First-principles data

Task: estimate the HSE12 result for yttrium-site strontium (site 1 of 2) in hexagonal YGaO3 (space group P63cm, no. 185) (site fraction 1/6).
Answer: computed largest eigenvalue gap in the neighborhood of the Fermi level 3.550 eV, net magnetic moment of the simulation cell (spin only) 1 μ_B and largest local magnetic moment (spin contribution) 0.305 μ_B

Task: estimate the SOGGA result for vanadium-site niobium in HfVF6 (space group Fm-3m, no. 225) (site fraction 1/4).
Answer: computed largest eigenvalue gap in the neighborhood of the Fermi level 0.842 eV and computed E_gap (HOMO-LUMO) 0.842 eV

In the lab, undoped ZnSnO3 (R-3) shows a band gap of 3.7 eV (powder, optical absorption).
Q: What does PBEsol give for tin-site cadmium in ilmenite-type ZnSnO3 (12.5% Cd substitution)?
A: The computed largest eigenvalue gap in the neighborhood of the Fermi level is 1.152 eV and the computed E_gap (HOMO-LUMO) is 0.113 eV.

Task: estimate the rVV10 result for gallium-site lead (site 3 of 3) in InGa3Al4Se8 (space group P3m1, no. 156) (site fraction 1/9) (remark: doubtful).
Answer: computed largest eigenvalue gap in the neighborhood of the Fermi level 0.460 eV

Experiment gives undoped ZnGeAs2 (I-42d) a band gap of 1.15 eV.
Task: estimate the GW (G0W0 from HSE06) result for arsenic-site bismuth in chalcopyrite ZnGeAs2 (space group I-42d, no. 122) (site fraction 1/16).
Answer: computed largest eigenvalue gap in the neighborhood of the Fermi level 0.956 eV and computed E_gap (HOMO-LUMO) 0.956 eV

Q: What does HSE06 give for zinc-site copper (6-fold site) in Zn2VO4 (space group Imma, no. 74) (site fraction 1/8) (remark: doubtful)?
A: The computed largest eigenvalue gap in the neighborhood of the Fermi level is 2.505 eV, the computed E_gap (HOMO-LUMO) is 2.505 eV, the net magnetic moment of the simulation cell (spin only) is 3 μ_B and the largest local magnetic moment (spin contribution) is 0.993 μ_B.

Q: What does GW (G0W0 from r2SCAN) give for a neutral missing selenium atom (site 2 of 5) in Pb5SnSSe5 (space group P1, no. 1) (36 atoms/cell) (remark: doubtful: the cells may differ in a second way, such as a distortion that only some of them made, so their differences needn't come from the stated change)?
A: The computed largest eigenvalue gap in the neighborhood of the Fermi level is 0.522 eV and the computed E_gap (HOMO-LUMO) is 0.522 eV.

Task: estimate the HISS result for a neutral aluminum antisite on the gallium site (site 3 of 3) in In2Ga3AlSb6 (space group Pm, no. 6) (24 atoms/cell).
Answer: computed largest eigenvalue gap in the neighborhood of the Fermi level 0.940 eV and computed E_gap (HOMO-LUMO) 0.940 eV

Task: estimate the r2SCAN result for Ge6SSe4Te (space group P1, no. 1).
Answer: computed largest eigenvalue gap in the neighborhood of the Fermi level 0.333 eV and computed E_gap (HOMO-LUMO) 0.333 eV

Q: What does rMS-RPBEl give for silicon-site gallium (site 1 of 3) in GeSi6 (space group I41/amd, no. 141) (4.17% Ga substitution)?
A: The computed largest eigenvalue gap in the neighborhood of the Fermi level is 0.538 eV and the computed E_gap (HOMO-LUMO) is 0.000 eV.

Task: estimate the TM result for MgHg2Zn5S8 (space group P3m1, no. 156).
Answer: computed largest eigenvalue gap in the neighborhood of the Fermi level 0.828 eV and computed E_gap (HOMO-LUMO) 0.828 eV

Task: estimate the DD-PBE0+SOC result for Zn substituting for Cd (site 2 of 2) in Cd2HgSe3 (space group R3) (1 in 8).
Answer: computed largest eigenvalue gap in the neighborhood of the Fermi level 0.623 eV and computed E_gap (HOMO-LUMO) 0.623 eV

As measured, CuCNS (R3m) has a band gap of 3.6 eV (beta, hexagonal (rhombohedral), powder, UV-visible absorption).
Task: estimate the HSE06 result for rhombohedral β-CuCNS.
Answer: computed largest eigenvalue gap in the neighborhood of the Fermi level 3.546 eV and computed E_gap (HOMO-LUMO) 3.546 eV

Task: estimate the HSE06 result for chlorine-site tellurium (site 1 of 2) in CaHCl2 (space group P-1, no. 2) (site fraction 1/20).
Answer: computed largest eigenvalue gap in the neighborhood of the Fermi level 3.571 eV, computed E_gap (HOMO-LUMO) 1.453 eV and net magnetic moment of the simulation cell (spin only) 1 μ_B

Q: What does HSE06 give for Bi substituting for Sb in Ga4P3Sb (space group Amm2) (1 in 4)?
A: The computed largest eigenvalue gap in the neighborhood of the Fermi level is 0.629 eV and the computed E_gap (HOMO-LUMO) is 0.629 eV.

Task: estimate the HSE06 result for S substituting for As (site 4 of 4) in GaAl4PAs4 (space group P1) (1 in 12).
Answer: computed largest eigenvalue gap in the neighborhood of the Fermi level 1.885 eV and computed E_gap (HOMO-LUMO) 0.000 eV

Task: estimate the PBEsol result for phosphorus-site tellurium in a sheet of RhPCl2 (site fraction 1/9) (remark: doubtful: the cell isn't fully relaxed).
Answer: computed largest eigenvalue gap in the neighborhood of the Fermi level 1.068 eV and computed E_gap (HOMO-LUMO) 0.036 eV

Q: What does AK13 give for Sr2ZrO4 (space group Pbam, no. 55)?
A: The computed largest eigenvalue gap in the neighborhood of the Fermi level is 4.649 eV and the computed E_gap (HOMO-LUMO) is 4.649 eV.

Task: estimate the r2SCAN result for Te substituting for S (site 2 of 3) in Pb6S5Se (space group P-3m1) (1 in 15).
Answer: computed largest eigenvalue gap in the neighborhood of the Fermi level 0.700 eV and computed E_gap (HOMO-LUMO) 0.700 eV

Q: What does rVV10 give for GeSb2SeTe3 (space group Cm, no. 8)?
A: The computed largest eigenvalue gap in the neighborhood of the Fermi level is 0.214 eV and the computed E_gap (HOMO-LUMO) is 0.214 eV.

Task: estimate the DD-RSH-CAM result for LiNbFeSn (space group F-43m, no. 216).
Answer: computed largest eigenvalue gap in the neighborhood of the Fermi level 0.650 eV and computed E_gap (HOMO-LUMO) 0.650 eV

Task: estimate the DSH result for Cs4Cl3Br (space group Pm-3m, no. 221).
Answer: computed largest eigenvalue gap in the neighborhood of the Fermi level 8.104 eV and computed E_gap (HOMO-LUMO) 8.104 eV

Q: What does DD-r2SCANH give for sulfur-site antimony in Fr2MgS2 (space group Ibam, no. 72) (site fraction 1/12) (remark: doubtful)?
A: The computed largest eigenvalue gap in the neighborhood of the Fermi level is 2.254 eV.

Task: estimate the HSE12s result for a neutral N-on-P antisite in In5NP4 (space group I-4) (30-atom cell).
Answer: computed largest eigenvalue gap in the neighborhood of the Fermi level 0.634 eV and computed E_gap (HOMO-LUMO) 0.634 eV